Formula	Space group	Case	Functional	Remark	Result	experimental value
AlCoNO	No. 26	-	LDA+U+SOC	not the ground state	maximum local spin moment 2.595 μB; largest orbital moment magnitude on any atom 0.351 μB	-
BaFeTeO6	P312	-	r2SCAN+SOC	-	maximum local spin moment 1.807 μB; largest orbital moment magnitude on any atom 0.008 μB	-
Al$_{2}$CoSO$_{8}$	No. 65	+1.6% equibiaxial strain in (001), other strain components zero	hybrid DFT (HSE06)	-	maximum local spin moment 0.937 μB; direction-averaged in-plane stress σ$_{ip}$ (positive for tension) 7.423 GPa	-
CrSnInF$_{6}$	No. 143	-	DFT-LDA	-	maximum local spin moment 2.364 μB	-
UHf2O6	C2/m	-	DFT (PBEsol)	-	maximum local spin moment 1.982 μB	-
Na2OsCl6	R-3	-1.5% biaxial strain in the (0001) plane	optPBE-vdW	-	maximum local spin moment 1.450 μB; elastic strain energy 2.118 meV atom⁻¹; direction-averaged in-plane stress σ$_{ip}$ (positive for tension) -0.708 GPa	-
IrLi$_{2}$Na$_{2}$O$_{4}$	No. 12	-	TASK	-	maximum local spin moment 0.641 μB	-
wolframite nickel tungsten oxide	-	uniaxial [010] strain of +4.5%	hybrid DFT (HSE06)	-	maximum local spin moment 1.748 μB; elastic strain energy 11.32 meV atom⁻¹; uniaxial stress (+ tensile, − compressive) 7.593 GPa	unstrained NiWO4 (P2/c): ordered moment = 2.25 μB (single crystal, for Ni, single-crystal neutron diffraction)